Calculated properties

PBE run on rock-salt lead(II) selenide (0 0 1) surface [Fm-3m], t_film = 18.3 Å finished: ionization potential = 4.55 eV
PBE0@PBE run on ordered In0.5Ga0.5Se [P3m1], nanosheet, 2 layers thick (remark: doubtful) finished: ionization potential = 6.10 eV
optB88-vdW run on hafnium dioxide, (100) slab, ~8 Å thick, outermost O replaced by S finished: ionization potential = 6.81 eV
PBEsol run on Cl4H2Mg3 (1 0 0) surface [I4/mmm], t_film = 10.9 Å finished: ionization potential = 7.38 eV
PBE0@PBE run on CuPt-ordered In0.5Al0.5P (11-20) surface [R3m], t_film = 4.0 Å finished: ionization potential = 6.53 eV
PBE+D3(BJ) run on SSeSi [P3m1], nanosheet, 3 layers thick (remark: doubtful) finished: ionization potential = 5.91 eV
HSE06 run on 4H-tin(IV) sulfide [P63mc], nanosheet, 2 layers thick finished: ionization potential = 7.35 eV [lab value: SnS2 (P-3m1): ionisation energy = 6.44 eV (single crystal, 300 K, slight surface contamination, possible band bending, XPS)]
LDA run on germanium(II) sulfide, nanosheet finished: ionization potential = 4.53 eV
PBE+D3(BJ) run on HfPt2S6 [C2/m], sheet, 2 layers finished: ionization potential = 5.83 eV
PBE+D3(BJ) run on FLaTe (1 0 0) surface [P4/nmm], t_film = 4.3 Å finished: ionization potential = 5.45 eV
LDA run on ordered AlP0.5As0.5 (11-20) surface [R3m], t_film = 7.9 Å finished: ionization potential = 5.73 eV
PBEsol run on ordered Hf0.5Zr0.5O2 (0 1 0) surface [Pc], t_film = 15.1 Å finished: ionization potential = 7.10 eV
PW91 run on ordered AlP0.75As0.25 (0 1 0) surface [Cm], t_film = 9.8 Å finished: ionization potential = 5.52 eV
PBE+D3(BJ) run on CuIn2PS2 (1 0 0) surface [I-4m2], t_film = 8.0 Å finished: ionization potential = 4.71 eV
LDA+SOC run on 3R-WS2 [R3m], sheet, 3 layers (remark: doubtful) finished: ionization potential = 5.32 eV [lab value: WS2 (R3m): ionisation energy = 5.74 eV (film, 1 layer)]
HSE06@PBE run on magnesia, (001) slab, thickness t ≈ 8 Å finished: ionization potential = 6.53 eV